Crystal  Space group  Functional  Volume per atom [A^3/atom]  observed
Y$_{3}$AgGa$_{12}$  P4/mmm  r2SCAN meta-GGA  19  -
La2Ni3Si  Fmmm  r2SCAN meta-GGA  20  -
NbTeSe$_{4}$  C2/c  r2SCAN+rVV10  25  -
Cs$_{5}$Pb$_{2}$S$_{4}$  C2/m  r2SCAN+rVV10  39  -
L12 LaTl$_{3}$  -  r2SCAN meta-GGA  29  -
La$_{2}$Y$_{2}$Pb$_{2}$C  I4/mmm  r2SCAN meta-GGA  29  -
CaCu$_{6}$As$_{2}$  P4/mmm  r2SCAN meta-GGA  15  -
Ni$_{7}$Ir$_{2}$Cu$_{2}$  P-1  r2SCAN meta-GGA  12  -
Sc$_{8}$SnS$_{4}$  I4/m  r2SCAN meta-GGA  21  -
InSe$_{2}$O$_{5}$F  C222$_{1}$  r2SCAN meta-GGA  15  -
Ca$_{3}$AuAl$_{3}$  C2/m  r2SCAN meta-GGA  25  -
LaY$_{2}$Pt$_{2}$  P4/mbm  r2SCAN meta-GGA  25  -
CuWO$_{4}$  P2$_{1}$/c  r2SCAN+U  11  CuWO4 (P-1): volume = 11.02 Å³/atom (diffraction)
Sr$_{2}$ZnSbAs  Cmc2$_{1}$  r2SCAN+rVV10  29  -
KTl$_{2}$RuBr$_{6}$  R-3  r2SCAN+rVV10  32  -
Pt$_{3}$Cu$_{2}$  R-3m  r2SCAN meta-GGA  14  -
Fr$_{3}$CoH$_{6}$  Fm-3m  r2SCAN meta-GGA  19  -
ordered Ga$_{0.75}$Al$_{0.25}$  I4/mmm  r2SCAN meta-GGA  17  -
Ca3Ga11  Immm  r2SCAN meta-GGA  20  -
C$_{8}$H$_{12}$NNaO$_{10}$  P-1  r2SCAN+rVV10  9  -
Hf$_{2}$Mn$_{7}$  C2  r2SCAN meta-GGA  16  -
Sr$_{3}$Ga$_{2}$Al$_{3}$  P6$_{3}$/mmc  r2SCAN meta-GGA  25  -
CsTl$_{2}$AsCl$_{6}$  R-3  r2SCAN+rVV10  33  -
C$_{8}$H$_{7}$F$_{3}$O  P2$_{1}$2$_{1}$2$_{1}$  r2SCAN+rVV10  10  -
Sc6Ga2O  Fm-3m  r2SCAN meta-GGA  19  -
C$_{16}$H$_{32}$O$_{4}$  P-1  r2SCAN+rVV10  8  -
YNi3Si  P4mm  r2SCAN meta-GGA  14  -
HgInGaTe$_{4}$  I-4  r2SCAN+rVV10  33  -
CaCu2  P6/mmm  r2SCAN meta-GGA  19  -
C$_{8}$H$_{6}$Br$_{2}$N$_{2}$S  Pca2$_{1}$  r2SCAN+rVV10  13  -
La$_{2}$HgO$_{4}$  C2/m  r2SCAN meta-GGA  18  -
MgInMoF6  P-31c  r2SCAN+U  17  -